First-principles data

BaSrCu2Zn2 in P-3m1
functional: r2SCAN
V/N: 24.9 Å³/atom

ScGa2Al2N5 in R3m, +1% biaxial strain in the (0001) plane, other dimensions held
functional: HSE12
computed band gap: 4.09 eV

La4SeS3Po2 in Cm
functional: PBEsol
theoretical density: 6.240 g/cm^3
mean nearest-neighbour (NN) spacing: 2.942 Å
unit-cell parameter a: 17.70 Å
lattice constant b: 4.741 Å
c lattice constant: 8.230 Å
conventional unit-cell parameter β: 117.7 degrees

PtSnSe4 in Imma, no. 74
functional: r²SCAN+rVV10
V/N: 24.9 Å³/atom

Al4Co6NbTa in I4/mmm, no. 139, biaxial ε∥ = -0.75%, (001) plane
functional: PBEsol
V/N: 11.9 Å³/atom

Si5C in Imm2
functional: PBEsol
largest Si–ligand distance in the first coordination shell: 2.344 Å

PtNiMo2Ti8 in I4/mmm, no. 139, biaxial ε∥ = -1.5%, (100) plane
functional: EAM (force field)
lowest q = 0 optical phonon frequency ν_opt (minus sign if imaginary): 53.49 cm⁻¹

Mo5HfGe2 in P-4m2, no. 115
functional: MACE-MPA-0 (machine-learned potential)
remark: without LO-TO splitting
highest-frequency Γ mode without LO–TO splitting: 272 cm⁻¹

Ac4N2Te3 in C2/m, no. 12
functional: PBEsol
computed minimum direct energy gap: 1.072 eV

TiAl2 in Cmmm
functional: mBEEF
V/N: 15.6 Å³/atom
experiment: volume = 16.09 Å³/atom (diffraction)

PdGe in P4/nmm, no. 129
functional: BLYP
computed band gap: 0.00 eV

Ag2O3 in Fdd2, no. 43, biaxial ε∥ = -3%, (100) plane
functional: optB88-vdW
remark: doubtful: it relaxed to a cell whose proportions differ from the given one's by over 8%
strain energy Es: 11.69 meV per atom
mean in-plane normal stress in the tension-positive convention: -4.950 GPa

AuRb4I2Cl in P2/m, no. 10, in the unit cell of Cs4AuI2Cl
functional: PBEsol+D3
computed minimum direct energy gap: 3.463 eV

GaCsSe2 in C2/c, no. 15, external pressure of 1 GPa
functional: r²SCAN50
computed minimum direct energy gap: 6.140 eV

VSnS2Se2 in Pm, at 6 GPa
functional: HSE06+D3(BJ)
V/N: 18.5 Å³/atom

Rb4SeSO6 in P3m1, no. 156
functional: r²SCAN+D3(BJ)
ε(0): 6.9

Zn2SSe in R3m, no. 160, biaxial ε∥ = -1%, (0001) plane
functional: HSE06
computed minimum direct energy gap: 2.642 eV

Hg4CdMgTe6 in P3m1, no. 156, biaxial ε∥ = +1%, (0001) plane
functional: HSE06
V/N: 35.5 Å³/atom

Na3H3I2ClBr3 in Cm, no. 8
functional: PBEsol
V/N: 29.4 Å³/atom

CsHgInF6 in P312
functional: PBEsol
bulk modulus B: 26 GPa

B6Sb5P in P31m, no. 157
functional: PBEsol
remark: without LO-TO splitting
highest-frequency Γ mode without LO–TO splitting: 695 cm⁻¹

CuVTiTa in Ama2, no. 40
functional: r²SCAN+D3(BJ)
formation enthalpy: 0.04 eV per atom

CdCaBaO3 in Cmcm, no. 63
functional: TASK
electron effective mass m*: 0.56 m_e

Zn2La2Ba in Cmmm, no. 65, in the unit cell of BaCa2Zn2
functional: r2SCAN
lowest q = 0 optical phonon frequency ν_opt (minus sign if imaginary): 15.51 cm⁻¹